According to PBEsol on HSE06 bands+SOC, zinc blende ZnSe (space group F-43m) has a μn (directional avg., T = 300 K) of 737.4 cm²/(V s) and a μp at 300 K (isotropic average) of 68.75 cm²/(V s). Measurements on it find an electron mobility of 530 cm²/(V s) (300 K, undoped) and a hole mobility of 28 cm²/(V s) (300 K, undoped).
At the r2SCAN level, ordered Sn0.125Si0.875 (space group Cm) (+0.8% isotropic strain within the (001) plane) (remark: without LO-TO splitting) shows an ω_max(Γ) of 499 cm^-1.
At the PBEsol level, MgZn3Se2Te2 (space group Amm2) shows an enthalpy of formation of -0.62 eV per atom.
According to rVV10, SiBr2Cl (space group C2/m) (at 1 GPa) has a wavenumber of the lowest-lying optical phonon at the Brillouin zone centre (negative if imaginary) of 28.34 cm^-1.
At the BEEF-vdW level, AgTaCl6 (space group R-3) (-0.75% isotropic strain within the (0001) plane) shows a wavenumber of the lowest-lying optical phonon at the Brillouin zone centre (negative if imaginary) of 34.01 cm^-1.
According to HSE06+D3, BeS (space group P-3m1) (-2% isotropic strain within the (0001) plane) (remark: without LO-TO splitting) has an ω_max(Γ) of 652 cm^-1.
At the PBEsol level, Mg4ZrSnO8 (space group P2/m) shows an average high-frequency dielectric constant of 3.761 and an isotropically averaged refractive index n(λ → ∞) of 1.939.
At the HSE06 level, Mn3FeB4 (space group Pm) shows a computed energy gap of 0.00 eV.
At the r2SCAN level, MgTe (space group F-43m) (-2% strain applied along the [110] axis) shows a cell volume per atom of 33.5 A^3/atom. In the lab, unstrained MgTe (P63mc) shows a volume of 32.42 Å³/atom (diffraction).
According to LDA, Ba2AlTaO6 (space group Fm-3m) has an enthalpy of formation of -3.44 eV per atom.
According to PET-OMat-S+D3(BJ) (machine-learned potential), Li2AcBSe2S2 (space group Fmm2) has a bulk modulus K of 63 GPa.
According to HSE06, ordered In1.5Ga0.5NSb (space group C2/m) has a wavenumber of the lowest-lying optical phonon at the Brillouin zone centre (negative if imaginary) of -129.4 cm^-1.
At the HSE06 level, RbPbSbCl6 (space group P312) shows a computed energy gap of 3.84 eV.
At the PBEsol+D3(BJ) level, ordered RbKSe0.5S0.5 (space group Pmn2_1) (remark: doubtful: it includes the strain energy of another functional's geometry) shows a formation energy referenced to the Pnma phases of RbKS and RbKSe of 3.035 meV atom⁻¹.
According to r2SCAN, BiSbIn2O6 (space group R3) has a computed energy gap of 3.41 eV.
According to r2SCAN, Mg3V2O8 (space group Cmce) (-0.5% biaxial strain in the (001) plane) has a lattice parameter along the a axis of 6.001 Å, a lattice parameter b of 11.38 Å, a unit-cell parameter c of 8.321 Å, a mass density of 3.539 g cm⁻³, a mean nearest-neighbor separation of 1.787 Å and a shortest V–neighbor distance in the first coordination shell of 1.693 Å. Experiment gives Mg3V2O8 (Cmce) a = 6.062, b = 11.44, c = 8.315 Å (powder, 298 K, X-ray diffraction, on the paper's own axes). Experiment gives unstrained Mg3V2O8 (orthorhombic, Cmce) a density of 3.473 g/cm³ (calculated from X-ray cell).
At the PBEsol level, KLiSe (space group P-6m2) shows a bulk modulus K of 24 GPa.
According to PET-MAD-S 1.6 (machine-learned potential), WRhCu2 (space group P4/mmm) has a C44 of 68.25 GPa, a Voigt-Reuss-Hill Poisson ratio ν_VRH of 0.435, a longitudinal sound speed in the polycrystalline material of 4.234 km/s, an isotropic aggregate VS of 1.433 km/s and a θD from the mean sound velocity of 204.2 K.
According to TASK, SrBaNI (space group P-6m2) has an effective mass of electrons of 0.68 m_e.
At the GAM level, CoSb2-type IrN2 (-1.5% strain applied along the [100] axis) (remark: doubtful: the gap is so narrow that the bands may be crossed or inverted) shows a computed energy gap of 0.03 eV.
At the PBEsol level, ringwoodite (Mg2SiO4) (-3.6% equibiaxial strain in (001), other strain components zero) shows a strain-induced change in total energy of 36.77 meV atom⁻¹ and an avg. in-plane stress (+ = tension) of -18.96 GPa.
According to SevenNet-0 (machine-learned potential), V6Pd2CuAu (space group Amm2) has a wavenumber of the lowest-lying optical phonon at the Brillouin zone centre (negative if imaginary) of 52.95 cm^-1.
At the HISS level, ordered Cs0.25Na0.25K0.5I (space group P2/m) shows an isotropic aggregate VS of 1.303 km/s and a θD from the mean sound velocity of 120.8 K.
According to PBEsol, SrInGa (space group P3m1) has a bulk modulus K of 27 GPa.
At the LDA level, Na2CdSnCl6 (space group R3) shows an effective mass of electrons of 0.77 m_e.
According to HSE06, Cu5SnSi (space group P4/mmm) has a computed energy gap of 0.00 eV.
According to r2SCAN, CaLa2SnO6 (space group R3) has a θD from the mean sound velocity of 405.5 K.
According to SevenNet-0 (machine-learned potential), Sc2SnO (space group R-3m) has a Hill-averaged shear modulus GH of 39.92 GPa, a modulus of elasticity (Hill average) of 108.5 GPa, a C11 of 178.3 GPa, a C12 of 97.24 GPa, a C13 of 108.1 GPa and a C33 of 168.1 GPa.
At the r2SCAN level, MoAs2 (space group P-6m2) (on the lattice of CrAs2) shows a D(E) averaged from about 0.2 eV below to about 0.2 eV above EF of 0.064 states/eV per atom.
At the r2SCAN+D3(BJ)-ATM level, LaNbO4 (space group F-43m) shows a wavenumber of the lowest-lying optical phonon at the Brillouin zone centre (negative if imaginary) of 33.57 cm^-1, an average high-frequency dielectric constant of 2.254, an isotropically averaged refractive index n(λ → ∞) of 1.502 and a birefringence (ne − no) of 0.000. Experiment gives LaNbO4 (C2/c) a refractive index of 2.2 (at 589 nm, greatest principal value).
According to PET-MAD-S 1.6+D3(BJ) (machine-learned potential), Ba6S5 (space group C2/m) (remark: without LO-TO splitting) has an ω_max(Γ) of 208 cm^-1.
At the PBEsol level, Cs2NaGaBr6 (space group Fm-3m) shows a wavenumber of the lowest-lying optical phonon at the Brillouin zone centre (negative if imaginary) of 15.41 cm^-1, an average high-frequency dielectric constant of 3.581, an isotropically averaged refractive index n(λ → ∞) of 1.892 and a birefringence (ne − no) of 0.000.